As measured, NiSbS (P213) has a volume of 16.95 Å³/atom (diffraction). r²SCAN gives NiSbS in Pmn2_1 an atomic volume of 18.1 Å^3/atom.

r²SCAN gives RhPd8Cu2 in C2/m an atomic volume of 14.3 Å^3/atom.

r2SCAN+rVV10 gives KHgScCl6 in P-31c an atomic volume of 28.5 Å^3/atom.

r²SCAN gives Sc2Mn12GaGe11 in P-6m2 an atomic volume of 14.2 Å^3/atom.

r2SCAN+rVV10 predicts that K5NpS6 in C2/m has an atomic volume of 28.4 Å^3/atom.

r²SCAN predicts that ZrTiCo4 in F-43m has an atomic volume of 13.2 Å^3/atom.

r²SCAN gives Ag3Hf3S8 in R-3m an atomic volume of 22.0 Å^3/atom.

r²SCAN gives Hf3Mo2Pd in Cmmm an atomic volume of 18.0 Å^3/atom.

r²SCAN predicts that Mo2NiRh in Pmmn has an atomic volume of 13.7 Å^3/atom.

Measurements on SrCrO4 (P21/c) find a volume of 14.26 Å³/atom (diffraction). r²SCAN predicts that SrCrO4 in I4_1/amd has an atomic volume of 15.4 Å^3/atom.

r2SCAN+rVV10 predicts that C15H12Br2N2 in P-1 has an atomic volume of 10.7 Å^3/atom.

r²SCAN predicts that Ba7Ge3N2 in Cmmm has an atomic volume of 31.6 Å^3/atom.

r2SCAN+rVV10 gives Cs3BaHg2Cl9 in P-3m1 an atomic volume of 33.2 Å^3/atom.

r²SCAN predicts that Nb5In2Ga in I4/mcm has an atomic volume of 18.4 Å^3/atom.

r²SCAN predicts that SrMg3Zn2 in P6/mmm has an atomic volume of 23.6 Å^3/atom.

r²SCAN predicts that Sc4AuC2As in P-6m2 has an atomic volume of 16.6 Å^3/atom.

r2SCAN+U+rVV10 gives Cs2NiICl6 in I4/mmm an atomic volume of 30.8 Å^3/atom.

r²SCAN predicts that YbAl2S4 in Cccm has an atomic volume of 21.6 Å^3/atom.

r2SCAN+U gives Li3Co4O8 in R-3m an atomic volume of 8.6 Å^3/atom.

r²SCAN predicts that Pd3GeSe in Pmc2_1 has an atomic volume of 18.2 Å^3/atom.

r²SCAN predicts that Tl2AcPu3O12 in R-3m has an atomic volume of 17.2 Å^3/atom.

r²SCAN gives La6PtAg in I4/mmm an atomic volume of 32.0 Å^3/atom.

r²SCAN predicts that La2PtSi in P2_1/m has an atomic volume of 26.1 Å^3/atom.

r²SCAN predicts that Mn2CrGa in P4/mmm has an atomic volume of 14.5 Å^3/atom.

r2SCAN+rVV10 predicts that Ba2Ca2Sb2Se in I4/mmm has an atomic volume of 36.7 Å^3/atom.

r²SCAN predicts that LaNiIr2 in R-3m has an atomic volume of 17.3 Å^3/atom.

r²SCAN predicts that Pd4Cu5Au2 in C2/m has an atomic volume of 13.9 Å^3/atom.

r²SCAN predicts that FeBe12 in I4/mmm has an atomic volume of 8.1 Å^3/atom.

r²SCAN gives Y2Ir3ZnGa4 in P-4m2 an atomic volume of 17.9 Å^3/atom.

In the lab, TmMnGe (P-62m) shows a volume of 19.01 Å³/atom (diffraction). r²SCAN gives TmMnGe in P-62m an atomic volume of 19.1 Å^3/atom.

r2SCAN+rVV10 gives Cs3KNp2Te6 in C2/m an atomic volume of 41.6 Å^3/atom.

r²SCAN gives Au3Ge2Sb2 in C2/m an atomic volume of 22.8 Å^3/atom.